Simulation summary

Formula & Space group & System & observed & Theory & Remark & Result \\
\hline
RbK7Co2O6 & C2/m & - & - & PBE+U & - & computed band gap on the k-point mesh, which may exceed the true gap (0 if below 0.1 eV) 0.69 eV \\
cubic strontium titanium oxide & - & - & highest zone-centre phonon 546 cm⁻¹ (cubic perovskite, earlier experimental reports) & r2SCAN & without LO-TO splitting & highest phonon wavenumber at q = 0 (without LO–TO splitting) 547 cm^-1 \\
monoclinic Cr2Cl5 & C2/c & - & - & HSE03 & - & max. atomic spin moment ms 3.754 μB \\
CaCd2Sb2 & P-3m1 & - & - & PBEsol & without LO-TO splitting & highest phonon wavenumber at q = 0 (without LO–TO splitting) 165 cm^-1 \\
Cs2GeF6 & Fm-3m & on the lattice of Cs2SiF6 & - & PET-MAD-S 1.6+D3(BJ) (machine-learned potential) & - & frequency of the lowest Γ-point optical mode (negative values denote imaginary frequencies) 80.22 cm^-1 \\
tetragonal zirconium titanate & I-4m2 & biaxially strained by +2% in the (001) plane & unstrained ZrTiO4 (alloy, Pbcn): highest zone-centre phonon 799 cm⁻¹ (Raman spectroscopy) & PBE & without LO-TO splitting & highest phonon wavenumber at q = 0 (without LO–TO splitting) 593 cm^-1 \\
PdNi3 & Fm-3m & at 12 GPa & Ni0.75Pd0.25 (alloy, Fm-3m) at ambient pressure: saturation moment per atom 0.59 μB & PBEsol & - & magnetic moment 0.43 μB/atom \\
tetragonal ZnAl & P4/mmm & - & - & PBE & - & density of electronic states g(E) within roughly 0.2 eV on either side of the Fermi level 0.392 states/eV per atom; ⟨vF⟩ 13.84 10⁵ m/s \\